r2SCAN predicts that Al2Ni3As (aluminum nickel arsenide) (space group R-3m) has an average volume per atom of 12.5 Å^3/atom. PBEsol gives SrZrP2O8 (space group C2/m) (on the lattice of BaZrP2O8) a wavenumber of the lowest-lying optical phonon at the Brillouin zone centre (negative if imaginary) of -37.78 cm-1, a mean electronic dielectric constant ε∞ of 3.030 and a long-wavelength refractive index n∞ averaged over polarisation directions of 1.741. r2SCAN gives AuBe5-type ZrNi5 (space group F-43m) a wavenumber of the lowest-lying optical phonon at the Brillouin zone centre (negative if imaginary) of 105.4 cm-1. PBEsol+D3(BJ) predicts that Ga2GeSe (space group I-42d) (remark: doubtful) has a hole conductivity effective mass (directional harmonic mean) of 0.088 m0. HISS+SOC predicts that Rb2AuH5 (rubidium gold hydride) (space group I4mm) (+3.6% biaxial strain in the (001) plane, other dimensions held) (remark: without LO-TO splitting) has a highest optical phonon frequency at Γ of 2144 cm-1. r2SCAN predicts that the V-Ga compound V2Ga (space group I4/mmm) (on the lattice of V2Al) has a D(E) averaged from about 0.2 eV below to about 0.2 eV above EF of 0.794 states/eV per atom, a Fermi-surface average of vF of 3.067 10⁵ m/s, an intraband plasma frequency ωp (isotropic average) of 4.069 eV, an ωp (basal plane) of 4.773 eV, a ρ0λ averaged over transport directions of 10.54 10⁻¹⁶ Ω m² and a ρ0λ within the basal plane of 7.622 10⁻¹⁶ Ω m². LDA gives InP (indium phosphide) (space group P63/mmc) an average volume per atom of 20.2 Å^3/atom. Experiment gives InP (F-43m) a volume of 25.27 Å³/atom (diffraction). r2SCAN predicts that IrSb3 (iridium antimonide) (space group Im-3) (-0.8% biaxial strain in the (111) plane) has an average volume per atom of 25.1 Å^3/atom. Experimentally, unstrained IrSb3 (Im-3) has a volume of 24.76 Å³/atom (diffraction). HSE06 gives Ca2MgSe3 (calcium magnesium selenide) (space group P-3m1) a calculated band gap Eg of 3.18 eV. r2SCAN predicts that CuBSSe (space group I212121) has a hole conductivity effective mass (directional harmonic mean) of 0.645 m0. HSE06 gives the Sr-La-Pd-Pt compound Sr2La4Pd3Pt3 (space group I4/mmm) a calculated band gap Eg of 0.00 eV. mBJ predicts that Sn2Ge3SiN8 (space group R3m) has a CBM effective mass of 0.24 m0. r2SCAN gives Zr2HfC3 (zirconium hafnium carbide) (space group Immm) a ΔHf of -1.09 eV atom⁻¹. PBEsol gives BaPtAs2O8 (space group C2/m) a total (electronic + ionic) dielectric constant of 12.8. PBEsol predicts that KLaS2 (space group R-3m) (remark: without LO-TO splitting) has a highest optical phonon frequency at Γ of 238 cm-1. HISS gives MgCa3O4 (magnesium calcium oxide) (space group P-43m) (on the lattice of MgCd3O4) (remark: without LO-TO splitting) a highest optical phonon frequency at Γ of 542 cm-1.